| Crystal | Symmetry | System | Method | Remark | Result | experimental value |
|---|---|---|---|---|---|---|
| W2GeSiO8 | Cmm2, orthorhombic | - | PET-OMat-S (machine-learned potential) | - | lowest optical phonon at the zone centre (negative if imaginary) 149.8 cm⁻¹ | - |
| ordered Si0.5Ge0.5 | Pm, monoclinic | -1.6% uniaxial strain along [010] | PW91 | doubtful: the gap is so narrow that the bands may be inverted | hole mass (harmonic mean over directions) 0.142 m_e | - |
| Sr2TiSnO6 | Fm-3m, cubic | - | DFT-HSE06 | - | calculated smallest direct gap 4.813 eV | - |
| ordered InSe0.75S0.25 | P3m1, trigonal | - | PBE+D3(BJ) | - | mean electron mass 0.09 electron masses | - |
| Sr2HfSnO6 | C2/m, monoclinic | at 1.5 GPa | optB88-vdW | - | volume 13.6 Å³ per atom | - |
| Ga4AlAs5 | Imm2 | -2.25% uniaxial strain along [100] | DFT-PBEsol | - | lattice constant a 3.938 Å; lattice constant b 20.13 Å; lattice constant c 5.740 Å; density 4.967 g/cm³; mean distance to the nearest neighbour 2.447 Å; shortest distance from Ga to its first shell of neighbours 2.447 Å | - |
| ordered Hf0.5Zr0.5Se2 | P21/m, monoclinic | -3% uniaxial strain along [100], other dimensions held | SevenNet-l3i5 (machine-learned potential) | - | energy relative to the unstrained cell 6.614 meV/atom; uniaxial stress, positive in tension -3.091 GPa | - |
| ordered ZnS0.5Se0.5 | R3m, rhombohedral | at 3 GPa | DFT-PBEsol | - | enthalpy relative to the P3m1 structure -1.79 meV/atom | - |
| Co3NiSi8 | R-3m, rhombohedral | - | DFT-r2SCAN | - | calculated band gap 0.00 eV | - |
| Mo2Zr2TiN5 | R-3m, rhombohedral | - | WC | - | energy of formation -1.50 eV per atom | - |
| BaCd2Sb2 | P-3m1, trigonal | - | DFT-PBE | - | density 6.023 g/cm³; mean distance to the nearest neighbour 3.055 Å; lattice constant a 4.867 Å; lattice constant c 8.141 Å; mean distance from the Sb site to its 4 nearest neighbours 2.957 Å | a = 4.77, c = 8.08 Å (single crystal, single-crystal X-ray diffraction) |
| wurtzite zinc telluride | P63mc, hexagonal | - | DFT-r2SCAN | - | volume 28.6 Å³ per atom | volume = 27.59 Å³/atom (diffraction) |
| InGa4As2Sb3 | I-4m2, tetragonal | - | PET-OMAD-S+D3(BJ) (machine-learned potential) | - | energy of formation -0.09 eV per atom | - |
| potassium tetrafluoroscandate (KScF4) | I-4m2, tetragonal | - | SCAN | - | volume 15.9 Å³ per atom | KScF4 (C2/m): volume = 16.71 Å³/atom (293 K, diffraction) |
| witherite (barium carbonate) | Pnma, orthorhombic | - | DFT-PBEsol | - | mean electron mass 0.92 electron masses | - |
| zinc-blende copper(I) chloride | F-43m, cubic | - | DFT-PBEsol | - | shear modulus (Hill average) 13.30 GPa; Young's modulus (Hill average) 37.31 GPa; Poisson's ratio (Hill average) 0.403; longitudinal speed of sound in a polycrystal 4.307 km/s; transverse speed of sound in a polycrystal 1.738 km/s | shear modulus = 8.9 GPa, Young's modulus = 24.8 GPa, Poisson's ratio = 0.396 (zincblende, Hill average from single-crystal stiffnesses, ultrasonic pulse), longitudinal speed of sound = 3.512 km/s (zincblende, Hill average from single-crystal stiffnesses, ultrasonic pulse), transverse speed of sound = 1.456 km/s (zincblende, Hill average from single-crystal stiffnesses, ultrasonic pulse) |
| h-boron nitride | - | - | GLLB-SC | - | mean electron mass 0.67 electron masses | - |
| ordered Mg0.5Zn0.5Se | R3m, rhombohedral | - | DFT-PBEsol | - | elastic constant C13 35.93 GPa; elastic constant C33 97.29 GPa; elastic constant C44 15.92 GPa | - |
| ordered In0.5Ga0.5N | P3m1, trigonal | +0.5% biaxial strain in the (10-10) plane | GFN1-xTB (tight binding) | - | lowest optical phonon at the zone centre (negative if imaginary) 79.15 cm⁻¹ | - |
| CoRuAl2 | P4/mmm, tetragonal | - | DFT-PBEsol | - | elastic constant C13 143.7 GPa; elastic constant C33 341.3 GPa; elastic constant C44 134.2 GPa; Poisson's ratio (Hill average) 0.257; longitudinal speed of sound in a polycrystal 7.062 km/s; transverse speed of sound in a polycrystal 4.038 km/s | - |
| FeCo7 | P4/mmm, tetragonal | - | vdW-DF-C09 | - | net moment 1.71 μB per atom | - |
| Cs2CdHgCl6 | Fm-3m, cubic | - | LDA (VWN) | doubtful: the gap is so narrow that the bands may be inverted | mean electron mass 0.16 electron masses | - |
| NaAuCl2 | P4/mmm, tetragonal | - | SevenNet-0 (machine-learned potential) | without LO-TO splitting | top optical phonon 269 cm⁻¹ | - |
| lead zirconate (PbZrO3) | P4mm, tetragonal | - | DFT (LDA) | doubtful: it includes the strain energy of another functional's geometry | energy relative to the Pm-3m structure -25.71 meV/atom | - |